First-principles data

Calculations on tetragonal PbTiO4 (I4_1md, no. 109) with HSE06 yield a volume of 12.0 Å³ per atom.
Calculations on CdV2O4 (Fd-3m) with r2SCAN yield a volume of 11.7 Å³ per atom. In the lab, it shows a volume of 11.74 Å³/atom (diffraction).
With r2SCAN, we obtain for YCrB4-type YbAlB4 a volume of 9.9 Å³ per atom. In the lab, it shows a volume of 9.93 Å³/atom (298 K, diffraction).
Calculations on monoclinic Cu7AuGa8O16 (C2/m, no. 12) with r2SCANh yield a volume of 10.9 Å³ per atom.
Calculations on CaW5B18 (P3m1) with r2SCAN yield a volume of 9.6 Å³ per atom.
Calculations on Ba3Ag4Au4 (Immm) with r2SCAN yield a volume of 25.9 Å³ per atom.
With r2SCAN, we obtain for Ba2Pt4As2P (I-4m2) a volume of 21.3 Å³ per atom.
With r2SCAN, we obtain for orthorhombic Mg3Ni4Si4 (Immm, no. 71) a volume of 13.8 Å³ per atom.
With HSEsol, we obtain for monoclinic BiAl(BO3)2 (C2, no. 5) a volume of 13.8 Å³ per atom.
With PBEsol, we obtain for monoclinic Pd48BP15 (Cm, no. 8) a volume of 14.2 Å³ per atom.
Calculations on tetragonal SrGa2Br6 (P4_2/m, no. 84) with r2SCAN yield a volume of 41.2 Å³ per atom.
With r2SCAN+rVV10, we obtain for trigonal Mg2Al2Se3S2 (P-3m1, no. 164) a volume of 22.0 Å³ per atom.
Calculations on orthorhombic YCoSn (Pnma, no. 62) (non-spin-polarized) with r2SCAN+rVV10 yield a volume of 19.8 Å³ per atom.
Calculations on ZnAlAsS (Pca21) with r2SCAN yield a volume of 21.2 Å³ per atom.
With r2SCAN+rVV10, we obtain for monoclinic LiPdAg3 (C2/c, no. 15) a volume of 15.8 Å³ per atom.
Calculations on 3R-CuFeO2 with r2SCAN+U+rVV10 yield a volume of 11.3 Å³ per atom. When CuFeO2 (R-3m) is measured, the volume is 11.41 Å³/atom (diffraction).
With r2SCAN+rVV10, we obtain for AgCuSnTe3 (Cc) a volume of 30.4 Å³ per atom.
With r2SCAN, we obtain for Mg8Se7S (F-43m) a volume of 25.8 Å³ per atom.
Calculations on MgGa2SnN4 (Pc) with r2SCAN+rVV10 yield a volume of 12.5 Å³ per atom.
Calculations on Y5Ag2Si2 (Cmce) with r2SCAN yield a volume of 24.5 Å³ per atom.
With HSE06, we obtain for orthorhombic Y2HfO5 (Cmcm, no. 63) a volume of 15.4 Å³ per atom.
Calculations on monoclinic Sc6CuAl3 (C2/m, no. 12) with r2SCAN yield a volume of 20.6 Å³ per atom.
With r2SCAN, we obtain for rhombohedral Pd3Tl2Se2 (R-3m, no. 166) a volume of 21.2 Å³ per atom.
Calculations on ZnFeGe2O6 (C2/c) with r2SCAN+U yield a volume of 11.3 Å³ per atom.
With r2SCAN, we obtain for orthorhombic Zr2Cu2Ga3 (Cmcm, no. 63) a volume of 16.3 Å³ per atom.
With r2SCAN, we obtain for orthorhombic VOCl (Pmmn, no. 59) a volume of 17.0 Å³ per atom. Measurements on it find a volume of 16.44 Å³/atom (diffraction).
With r2SCAN+rVV10, we obtain for tetragonal Ba2Zn5Ge3 (P4mm, no. 99) a volume of 21.2 Å³ per atom.
With B3LYP, we obtain for triclinic ScGa3Al8P12 (P1, no. 1) a volume of 21.5 Å³ per atom.
With r2SCAN, we obtain for Sc2NiGa3 (Cm) a volume of 16.7 Å³ per atom.
Calculations on Na2MoO4 (Fd-3m) with r2SCAN yield a volume of 13.3 Å³ per atom. In the lab, it shows a volume of 13.50 Å³/atom (298 K, diffraction).
With r2SCAN+rVV10, we obtain for rhombohedral CuNiS2 (R3m, no. 160) a volume of 15.2 Å³ per atom.
With r2SCAN, we obtain for hexagonal HfOsSi (P-62m, no. 189) a volume of 15.6 Å³ per atom.